First-principles data

[PBE] L12 Tl3Y: average vF = 6.602 10⁵ m/s, unscreened plasma energy averaged over polarisation directions = 6.156 eV, product of resistivity and electron mean free path, averaged over directions = 11.91 10⁻¹⁶ Ω m²
[PBEsol+U] rhombohedral CoPdOS (R3m, No. 160): average vF = 4.434 10⁵ m/s
[LDA] cubic Mn2ReSi (Fm-3m, No. 225): average vF = 2.683 10⁵ m/s
[PBEsol] hexagonal Zn2Th (P6/mmm, No. 191), +1.2% shear strain between [1-100] and [11-20] (remark: doubtful): average vF = 3.628 10⁵ m/s
[WC] dhcp Al (P63/mmc) (remark: doubtful): average vF = 12.99 10⁵ m/s
[LAK] InCu2 (P-3m1), on the lattice of AgCu2 (remark: doubtful): average vF = 9.648 10⁵ m/s
[PBE] tetragonal SnSb (P4/mmm, No. 123), +1.5% uniaxial strain along [110] (remark: doubtful): average vF = 11.48 10⁵ m/s
[PBE] cubic Co2FeSi (Fm-3m, No. 225): average vF = 2.831 10⁵ m/s, largest local spin magnetic moment μ_spin = 2.713 μ_B; vs measured: ordered moment 2.6 μB (L2_1 full Heusler, for Fe, 300 K, XMCD at L2)
[LDA] orthorhombic CoRu3 (Pmm2, No. 25), on the lattice of Ru3Ir (remark: doubtful): average vF = 3.293 10⁵ m/s
[revPBE] trigonal Co2RhIr (P3m1, No. 156): average vF = 3.518 10⁵ m/s, spin polarization near EF = 2.57 %, largest local spin magnetic moment μ_spin = 1.774 μ_B
[PBEsol] EuS (Fm-3m): average vF = 1.577 10⁵ m/s, largest local spin magnetic moment μ_spin = 6.530 μ_B
[PBEsol] AgIn2N (P4/mmm) (remark: doubtful): average vF = 4.083 10⁵ m/s
[r2SCAN] tetragonal InAu (P4/mmm, No. 123), +3% uniaxial strain along [001] (remark: doubtful): average vF = 12.54 10⁵ m/s
[PBEsol] hexagonal PtBaSb (P-6m2, No. 187) (remark: doubtful): average vF = 4.239 10⁵ m/s
[LDA] cubic NiCl2 (Fm-3m, No. 225): average vF = 1.944 10⁵ m/s, largest local spin magnetic moment μ_spin = 1.342 μ_B, energy difference ΔE with respect to the R-3m phase = 534.3 meV atom⁻¹; vs measured: NiCl2 (R-3m): ordered moment 2.11 μB (for Ni)
[revPBE] hcp Ni (P63/mmc, No. 194) (remark: doubtful): average vF = 1.915 10⁵ m/s
[LDA] hexagonal NiBNP (P-6m2, No. 187), +2.4% biaxial strain in the (0001) plane (remark: doubtful): average vF = 2.733 10⁵ m/s
[PBE+D3(BJ)] tetragonal ordered Rb0.5Li0.5Au (P4/mmm, No. 123) (remark: doubtful): average vF = 6.206 10⁵ m/s
[PBE] tetragonal AlCuPt2 (P4/mmm, No. 123), +2.4% uniaxial strain along [001] (remark: doubtful): average vF = 5.563 10⁵ m/s
[revPBE] tetragonal InSrSi2 (P4/mmm, No. 123), at 0.5 GPa (remark: doubtful): average vF = 7.245 10⁵ m/s
[LDA] orthorhombic TiNbSi2 (Cmmm, No. 65), on the lattice of HfTiSi2 (remark: doubtful): average vF = 4.039 10⁵ m/s
[PBEsol] tetragonal RuNb (P4/mmm, No. 123), at 10 GPa: average vF = 4.840 10⁵ m/s
[PBEsol] hcp Ir (P63/mmc), -1% biaxial strain in the (0001) plane (remark: doubtful): average vF = 5.629 10⁵ m/s
[vdW-DF-cx] 4H-Au: average vF = 12.98 10⁵ m/s